Simulation summary

With PET-OMat-S+D3(BJ) (machine-learned potential), we obtain for ordered Zr0.5Ti0.5CoP (space group P-4m2) a single-crystal elastic constant C44 of 99.33 GPa, a Voigt-Reuss-Hill Poisson ratio ν_VRH of 0.265, a polycrystalline longitudinal sound velocity of 7.191 km/s, a polycrystalline shear wave velocity of 4.068 km/s and a Debye characteristic temperature from elastic data of 559.2 K.
Calculations on Bi1 I1 O2 Sr1 (space group Cmcm) (ε = -1.5% along [100], all other strain components zero) with GGA-PBEsol yield a calculated E_g^dir of 3.270 eV.
With GGA-PBEsol, we obtain for B2 CsCl (biaxial ε_∥ = -1.5%, (001) plane) (remark: without LO-TO splitting) a top zone-centre optical mode of 101 cm^-1. Measurements on CsCl (Pm-3m) find a highest zone-centre phonon of 101 cm⁻¹ (film, far-infrared transmission).
With LAK, we obtain for K2IBr (space group P4/mmm) a calculated E_g^dir of 4.624 eV.
With r²SCAN, we obtain for Cd1 Pb1 Se1 Te1 (space group R3m) (ε = +1.6% along [0001], all other strain components zero) a calculated band-gap energy of 0.37 eV.
With PET-OMat-S (machine-learned potential), we obtain for Al3 As2 Sb1 (space group P3m1) (biaxial ε_∥ = +1.5%, (10-10) plane) a wavenumber of the lowest-lying optical phonon at the Brillouin zone centre (negative if imaginary) of 52.59 cm^-1.
With r²SCAN, we obtain for CaF2-type PtGa2 (biaxial ε_∥ = +1.6%, (001) plane) (remark: without LO-TO splitting) a top zone-centre optical mode of 174 cm^-1.
Calculations on Pb6 Se1 Te5 (space group C2/m) (biaxial ε_∥ = -1.2%, (100) plane) with GGA-PBE yield a cell volume per atom of 34.0 Å³/atom.
With PET-OMat-S (machine-learned potential), we obtain for yuanjiangite (AuSn) (remark: without LO-TO splitting) a top zone-centre optical mode of 153 cm^-1.
With r²SCAN, we obtain for O3 Sc2 (space group P-3m1) (remark: doubtful: it includes the strain energy of another functional's geometry) an E − E(R-3c) of 91.35 meV atom⁻¹.
Calculations on Li1 O8 (space group C2/m) (biaxial ε_∥ = +2%, (001) plane) with r²SCAN+D3(BJ) yield a DOS near E_F (about ±0.2 eV) of 0.400 states/eV per atom.
Calculations on GaAlAs2 (space group P3m1) with revPBE yield a bulk elastic modulus of 62 GPa.
Calculations on C6 Co6 Fe6 Tm1 (space group R-3m) with GGA-PBE yield an enthalpy of formation of 0.05 eV/atom.
Calculations on Cr1 N2 Nb1 (space group P4/mmm) (uniaxial [100] strain of +3%) with PET-OMat-S (machine-learned potential) yield a cell volume per atom of 10.3 Å³/atom.
With RPBE, we obtain for O4 Ta1 Ti1 (space group P-4m2) a net spin moment of 0.16 μB/atom.
Calculations on Bi1 Nb2 O10 Ta1 (space group P-4) with GGA-PBEsol yield an electron band mass of 0.43 m_0.